First-principles data

Within hybrid DFT (HSE06), Sn2Ge4Si3C3 (Cm) is found to have a volume per atom of 17.9 Å^3/atom.
HfIrPtAu (Pmmm) was studied in PET-OMat-S (machine-learned potential), where its bulk modulus B equals 215 GPa.
Within r²SCAN+D3(BJ)-ATM, KNaO (P4/nmm) is found to have a volume per atom of 15.9 Å^3/atom.
Within MS2, rhombohedral AsRbSn (R3m) is found to have a volume per atom of 33.6 Å^3/atom.
Within HISS, rhombohedral In$_4$SSb$_4$Zn (R3m) is found to have an electron band mass of 0.07 m_e.
CaTiB4 (P6/mmm) was studied in DFT (PBEsol), where its second-order elastic constant C$_{33}$ equals 359.5 GPa, its second-order elastic constant C$_{44}$ equals 147.8 GPa, its direction-averaged Drude plasma frequency equals 4.488 eV, its bare in-plane plasma frequency ω$_p$,ab equals 4.882 eV, its bare c-axis plasma frequency ω$_p$,c equals 3.572 eV and its direction-averaged ρλ equals 12.24 10⁻¹⁶ Ω m².
Within r²SCAN+rVV10, tetragonal Co$_5$Rh$_4$Ru (P4/mmm) is found to have a net spin moment of 1.74 μB/atom.
monoclinic I$_6$SnSr$_2$ (C2/m) was studied in r²SCAN+rVV10 (remark: without LO-TO splitting), where its highest phonon wavenumber at q = 0 (without LO–TO splitting) equals 147 cm^-1.
Within DFT (PBEsol), orthorhombic MoTa$_2$W$_3$ (Amm2) is found to have a lowest optical-branch frequency at the BZ center (negative for an imaginary mode) of 119.8 cm^-1, a dimensionless electron–phonon coupling λ$_{el}$-ph of 0.196 and a mean free path of electrons at room temperature of 22.45 nm.
Within DFT (PBEsol), tetragonal OSe$_4$Zn$_5$ (I-4m2) is found to have a lowest optical-branch frequency at the BZ center (negative for an imaginary mode) of 47.78 cm^-1.
orthorhombic BeMg$_2$SeTe$_3$Zn (Amm2) was studied in hybrid DFT (HSE06), where its bulk modulus B equals 47 GPa.
Within hybrid DFT (HSE06), trigonal Al$_2$IrPt$_2$ (P-3m1) (at a pressure of 10 GPa) is found to have a density of states N(E) averaged over approximately E$_F$ ± 0.2 eV of 0.194 states/eV per atom.
Within DFT (LDA), monoclinic GeLi$_2$PbS$_3$Se (Cm) (+1% biaxial strain parallel to (010)) is found to have a calculated bandgap energy of 1.80 eV.
Within MS1, orthorhombic Co$_2$NbNi$_2$Rh (Imm2) is found to have a density of states N(E) averaged over approximately E$_F$ ± 0.4 eV of 0.784 states/eV per atom, a degree of spin polarisation around E$_F$ of -35.02 % and a largest on-site spin moment of 1.726 Bohr magnetons.
Within hybrid DFT (HSE06), rhombohedral CsSTeY (R3m) is found to have a calculated lowest direct band-gap energy E$_{dir}$ of 2.677 eV.
hexagonal AlCuNiTi (P-6m2) was studied in EAM (force field), where its bulk modulus B equals 78 GPa.
tetragonal Ag$_2$P$_2$Sr (I4/mmm) was studied in LAK, where its density of states N(E) averaged over approximately E$_F$ ± 0.2 eV equals 0.249 states/eV per atom.
Within DFT (r2SCAN), orthorhombic Ga$_2$Ni$_3$Y (Cmmm) is found to have a bulk resistivity at room temperature of 17.1 μΩ cm.
trigonal C$_4$MoSi$_2$W (P3m1) was studied in RPA@r²SCAN, where its ΔE$_f$ equals 0.20 eV atom⁻¹.
Within rVV10, β-OPb is found to have a volume per atom of 20.0 Å^3/atom. Measurements on OPb (Pbcm) find a volume of 19.08 Å³/atom (diffraction).
Within SCAN, orthorhombic Cs$_4$SiSnZn$_2$ (Amm2) is found to have an enthalpy of mixing ΔH$_{mix}$ from the Cmcm end members Cs$_2$ZnSi and Cs$_2$ZnSn of -2.688 meV atom⁻¹.
tetragonal Cd$_4$SSe$_3$ (P-4m2) was studied in DFT (PBEsol) (remark: without LO-TO splitting), where its highest phonon wavenumber at q = 0 (without LO–TO splitting) equals 259 cm^-1.
tetragonal Cd$_3$Mg$_3$Sn$_2$Zn$_4$ (I4/mmm) was studied in DFT (PBEsol), where its ΔE$_f$ equals -0.02 eV atom⁻¹.
cubic Mg$_6$S$_8$Zr (Fm-3m) was studied in PET-OMAD-S+D3(BJ) (machine-learned potential) (remark: without LO-TO splitting), where its highest phonon wavenumber at q = 0 (without LO–TO splitting) equals 370 cm^-1.